Calculated properties

compound & symmetry & case & method & remark & result & measured \\
\hline
Y3C2 & - & (11-20)-oriented slab, thickness t ≈ 7 Å & r²SCAN & - & workfunction 2.42 eV & - \\
rhombohedral TaNb2C2(11-20) & R-3m, no. 166 & 9.4 Å thick film & HSE & - & calculated Eg 0.00 eV & - \\
AlSiO3 & P-31m & - & SevenNet-l3i5 (machine-learned potential) & - & bulk modulus B0 120 GPa & - \\
monoclinic TaPt3Ni(110) & C2/c, no. 15 & 8.5 Å thick film & HSE & - & calculated Eg 0.00 eV & - \\
orthorhombic K2PdF3Cl & Amm2, no. 38 & - & DD-r2SCANH & - & calculated energy gap between occupied and unoccupied states 5.941 eV & - \\
tetragonal CsLiMgS2(100) & I-4m2, no. 119 & 4.2 Å thick film & GGA-PBEsol & - & electron affinity (EA) 1.67 eV & - \\
triclinic Fe3Al2Si3 & P-1, no. 2 & Hg-on-Al substitution (15-fold site), site fraction 1/8 & HSE & - & calculated largest gap near EF 0.605 eV; calculated energy gap between occupied and unoccupied states 0.000 eV & undoped Fe3Al2Si3 (P-1): band gap 0.18 eV (polycrystal, Arrhenius plot of resistivity) \\
orthorhombic AgCuS(100) & Pnma, no. 62 & 15.9 Å thick film & GGA-PBEsol & - & ionization energy 3.56 eV & - \\
tetragonal ZrNi5As & P4/mmm, no. 123 & neutral As vacancy, 28-atom cell, chemical potentials of the pure elements & HSE & doubtful: it includes the strain energy of another functional's geometry & E_form 2.20 eV & - \\
rhombohedral Y5N & R-3m, no. 166 & - & WC & - & cell volume per atom 25.6 Å³/atom & - \\
orthorhombic InCrS3 & Cmc21, no. 36 & free-standing 2D crystal, layer count 1 & r2SCAN+rVV10 & - & net magnetic moment μ 0.60 Bohr magnetons per atom & - \\
trigonal PdNi2Au3Sn6(10-10) & P-3m1, no. 164 & 10.7 Å thick film & GGA-PBEsol & - & calculated Eg 0.00 eV & - \\
AlSCl & P21/m & neutral Cl vacancy, 48-atom cell & r2SCAN+D3(BJ) & - & mean outward displacement of first-shell atoms from the defect site -0.119 angstrom; largest displacement of a host atom 0.119 angstrom & - \\
monoclinic Li2CuSbS4 & Pc, no. 7 & - & PET-OMAD-S (machine-learned potential) & - & bulk modulus B0 39 GPa & - \\
ScCoBN & P4/nmm & - & GGA-PBEsol & - & heat of formation -1.20 eV/atom & - \\
pyrite-type GeN2 & Pa-3, no. 205 & Ga-on-N substitution, site fraction 1/16 & HSE & - & calculated largest gap near EF 1.054 eV; calculated energy gap between occupied and unoccupied states 0.000 eV & - \\
tetragonal VPd & P4/nmm, no. 129 & - & GGA-PBEsol & doubtful & average Fermi velocity 2.905 10⁵ m/s & - \\
Mg2TiAu3 & P4/mmm & - & r²SCAN & - & cell volume per atom 17.4 Å³/atom & - \\
monoclinic RuCoNi & C2/m, no. 12 & - & MACE-MPA-0 (machine-learned potential) & - & heat of formation 0.15 eV/atom & - \\
Ba4Zn3 & R-3m & neutral Ba vacancy (7-fold site), 28-atom cell & r²SCAN & - & mean outward displacement of first-shell atoms from the defect site 0.213 angstrom; largest displacement of a host atom 0.432 angstrom & - \\
tetragonal MgLaPd2Ga & I-4m2, no. 119 & neutral Ga vacancy, 25-atom cell, chemical potentials of the pure elements & HSE & doubtful: it includes the strain energy of another functional's geometry & E_form 1.49 eV & - \\
orthorhombic ErSCl & Pmmn, no. 59 & - & TM & - & net magnetic moment μ 1.00 Bohr magnetons per atom & - \\
tetragonal MnSn2 & I4/mcm, no. 140 & Ta-on-Mn substitution, site fraction 1/8 & r²SCAN & doubtful & energy of substitution 0.25 eV & - \\
orthorhombic LiIn2BiSeS & Imm2, no. 44 & - & PET-OMAD-S (machine-learned potential) & - & θD^el 158.7 K & - \\
In2GaBAs4 & Pmm2 & S substituting for As (next to 2 B), 1 in 16 & PBEsol+D3(BJ) & doubtful: it includes the strain energy of another functional's geometry & energy of substitution -0.84 eV & - \\
monoclinic CaMgAg3AuIn2 & Cm, no. 8 & - & mBEEF & doubtful: it includes the strain energy of another functional's geometry & energy relative to the composition-weighted average of CaMgAu4In2 and CaMgAg4In2 in their R-3m forms 1.928 meV atom⁻¹ & - \\
trigonal Hf4In2BN(10-10) & P-3m1, no. 164 & 11.5 Å thick film & HISS & - & mean density of states in a window of roughly ±0.2 eV centred on EF 0.430 states/eV per atom & - \\
monoclinic AuCuNi3Sn2 & Cm, no. 8 & - & GGA-PBEsol & - & cell volume per atom 15.5 Å³/atom & - \\
orthorhombic LaIrZn & Pnma, no. 62 & neutral La vacancy, 24-atom supercell & HSE & - & mean density of states in a window of roughly ±0.4 eV centred on EF 0.361 states/eV per atom & - \\
rhombohedral Na3HgF6 & R3, no. 146 & neutral Na vacancy (site 1 of 3), 30-atom cell, chemical potentials of the pure elements & r2SCAN+D4 & - & E_form 6.22 eV & - \\
hexagonal Ti2ZnAl3 & P63/mmc, no. 194 & neutral antisite Al on the Zn sublattice, 36-atom supercell & r²SCAN & - & mean density of states in a window of roughly ±0.4 eV centred on EF 0.588 states/eV per atom & - \\
AuInTe2 & - & free-standing 2D crystal & r²SCAN & - & ionization energy 5.81 eV & - \\